Task: estimate the DFT (r2SCAN) result for CuLuSe2 in C2/m, #12.
Answer: formation energy -1.4 eV per atom

Task: estimate the DFT (r2SCAN) result for Ir2CaNaO6 in Pmmn, #59.
Answer: formation energy -1.5 eV per atom

Q: What does r2SCAN+rVV10 give for Zn2Mg7As2Te6 in P-4m2, #115?
A: The formation energy is -0.8 eV per atom.

Task: estimate the r2SCAN+U result for Li2CuO2 in Immm.
Answer: formation energy -1.6 eV per atom
In the lab, it shows a formation enthalpy of -778.2 kJ/mol (powder, 298 K, oxide melt drop solution calorimetry).

Task: estimate the DFT (r2SCAN) result for LiNi7Mo8O32 in C2.
Answer: formation energy -1.9 eV per atom

Task: estimate the DFT (r2SCAN) result for ZrY6Te8 in P-1, #2.
Answer: formation energy -1.5 eV per atom

Task: estimate the DFT (r2SCAN) result for V3Pd22In7 in Fmmm.
Answer: formation energy -0.4 eV per atom

Q: What does DFT (r2SCAN) give for Sn4Ni in P3121, #152?
A: The formation energy is 0.0 eV per atom.

Q: What does hybrid DFT (HSE06) give for ZnGaAlGeN4 in I-4?
A: The formation energy is -0.6 eV per atom.

Task: estimate the DFT (r2SCAN) result for bismuth vanadate (BiVO4) in P21/c, #14.
Answer: formation energy -2.1 eV per atom

Task: estimate the DFT (r2SCAN) result for MnFe3AuN4 in R3m.
Answer: formation energy -0.1 eV per atom

Q: What does r2SCANh give for cubic cadmium telluride?
A: The formation energy is -0.6 eV per atom.
When it is measured, the formation enthalpy is -92.5 kJ/mol (single crystal, 298 K).